Task: estimate the r2SCAN result for TiRuIr$_6$ (space group P4/mmm).
Answer: cell volume per atom 14.2 Å³/atom

Task: estimate the HSE06 result for HfTaNi$_6$ (space group P$\bar{6}$m2) (remark: without LO-TO splitting).
Answer: highest phonon wavenumber at q = 0 (without LO–TO splitting) 271 cm^-1

Q: What does MACE-MPA-0 (machine-learned potential) give for Co$_5$Al$_4$Ge (space group P4/mmm)?
A: The bulk modulus B is 192 GPa.

Task: estimate the r2SCAN+rVV10 result for SrPb5Te6 (space group C2/m) (+1.5% biaxial strain in the (010) plane).
Answer: cell volume per atom 35.4 Å³/atom

Q: What does PBEsol+DMFT give for Fe$_7$NiN$_2$ (space group I4/mmm)?
A: The largest long-lived d-shell local moment in the paramagnetic state is 2.759 Bohr magnetons and the largest unscreened (instantaneous) d-shell local moment is 2.907 Bohr magnetons.

Q: What does HSE06 give for tetragonal perovskite SrHfO$_3$ ((110) plane strained biaxially by +0.75%)?
A: The computed minimum direct band gap is 5.636 eV.
Measurements on SrHfO3 (Pnma) find a band gap of 6.1 eV (film, spectroscopic ellipsometry).

Task: estimate the HSE03 result for Hf$_4$AsC$_2$S (space group P$\bar{6}$m2).
Answer: computed band gap E$_g$ 0.00 eV

Q: What does r2SCAN give for Au$_5$Cu (space group P$\bar{6}$2m)?
A: The phonon-limited in-plane resistivity ρ$_{ab}$ at 300 K is 4.316 micro-ohm cm, the phonon resistivity ρ$_{ph}$ parallel to c at T = 300 K is 4.928 micro-ohm cm, the total EPC strength λ is 0.270 and the mean free path l$_e$ of conduction electrons at 300 K is 20.73 nm.

Task: estimate the r2SCAN result for 2H-YCuO$_2$ ((0001) plane strained biaxially by +1%).
Answer: a-axis length 3.568 Å, length of lattice vector c 11.26 Å, theoretical density 4.935 g cm⁻³, mean nearest-neighbour distance 1.928 Å, minimum first-shell coordination distance d$_{min}$ of O 1.807 Å and longest O bond length in the first coordination shell 1.807 Å
As measured, unstrained YCuO2 (P63/mmc) has a = 3.522, c = 11.42 Å (powder).

Task: estimate the PBEsol result for Sc$_2$Se$_3$ (space group C2/c).
Answer: elastic Debye temperature θ$_D$ 322.7 K

Task: estimate the PBEsol result for AgPdSn (space group Amm2).
Answer: formation energy -0.24 eV atom⁻¹

Task: estimate the HSE06 result for B2 TiCu (space group Pm$\bar{3}$m) (in the TiRu lattice).
Answer: computed band gap E$_g$ 0.00 eV

Q: What does r2SCANh give for LaPO$_3$ (space group R3m) (in the LaAsO$_3$ lattice)?
A: The computed band gap E$_g$ is 4.40 eV.

Q: What does HISS give for chalcopyrite CuAlS$_2$ (space group I$\bar{4}$2d) ((110) plane strained biaxially by +3%)?
A: The lowest ω$_{opt}$(Γ) (< 0 if imaginary) is 76.63 cm^-1.

Task: estimate the PBEsol+SOC result for Ti$_2$ZrAl$_6$ (space group P6/mmm) (remark: doubtful: it includes the strain energy of another functional's geometry).
Answer: formation energy -0.34 eV atom⁻¹

Q: What does HSE06 give for AgLaPtAu (space group R3m)?
A: The N(E) within ~0.2 eV of E$_F$ is 0.286 states/eV per atom and the average Fermi velocity is 7.274 10⁵ m/s.

Task: estimate the HSE06 result for Y$_2$Ga (space group I4/mmm).
Answer: lowest ω$_{opt}$(Γ) (< 0 if imaginary) 101.8 cm^-1

Task: estimate the PBEsol result for AlB$_3$As$_4$ (space group R3m).
Answer: computed minimum direct band gap 1.013 eV

Task: estimate the N12 result for TaNi2Ga (space group Fm-3m).
Answer: cell volume per atom 12.9 Å³/atom
Measurements on it find a volume of 13.05 Å³/atom (diffraction).

Q: What does PBEsol give for CaRhGeSi2 (space group I4mm)?
A: The resistivity ρ at 300 K is 35.8 micro-ohm cm.

Task: estimate the HSE06 result for ZrSi$_2$C$_3$ (space group Imm2) ((100) plane strained biaxially by -3.6%).
Answer: a-axis length 3.266 Å, b 9.551 Å, length of lattice vector c 4.392 Å, theoretical density 4.446 g cm⁻³, mean nearest-neighbour distance 1.882 Å and minimum first-shell coordination distance d$_{min}$ of Zr 2.121 Å

Q: What does PBEsol give for Ba$_2$Cu$_2$CoO$_2$S$_2$ (space group I4/mmm) (at a pressure of 9 GPa)?
A: The cell volume per atom is 15.0 Å³/atom.

Task: estimate the LDA result for Ta$_2$N (space group P6$_3$/mmc) (in the Mo$_2$N lattice).
Answer: N(E) within ~0.2 eV of E$_F$ 0.436 states/eV per atom

Task: estimate the r2SCAN+SOC result for TaWMo4 (space group Cmmm).
Answer: cell volume per atom 16.0 Å³/atom